Simulation summary

Task: estimate the r²SCAN result for Hf3InO (Cmcm).
Answer: V/N 17.6 Å^3/atom

Task: estimate the HSE06 result for tetragonal YSc2AlC (P4/mmm).
Answer: V/N 19.9 Å^3/atom

Experimentally, MoTe2 (P63/mmc) has a volume of 24.96 Å³/atom (diffraction).
Q: What does r2SCAN+rVV10 give for MoTe2 (C2/m)?
A: The V/N is 26.2 Å^3/atom.

Task: estimate the PBEsol result for rhombohedral ScIn2Al2N5 (R3m).
Answer: V/N 13.2 Å^3/atom

Task: estimate the EAM (force field) result for tetragonal FePt6Ni (P4/mmm) (+1% biaxial strain in the (001) plane).
Answer: V/N 14.0 Å^3/atom

Q: What does PBEsol give for tetragonal Hf2OBr5 (I4/mmm)?
A: The V/N is 31.2 Å^3/atom.

Task: estimate the rMS-RPBEl result for tetragonal Ni5InAs (P4/mmm).
Answer: V/N 12.9 Å^3/atom

Task: estimate the PET-MAD-S 1.6 (machine-learned potential) result for tetragonal Y2NP (P4/nmm) (at 2 GPa).
Answer: V/N 19.7 Å^3/atom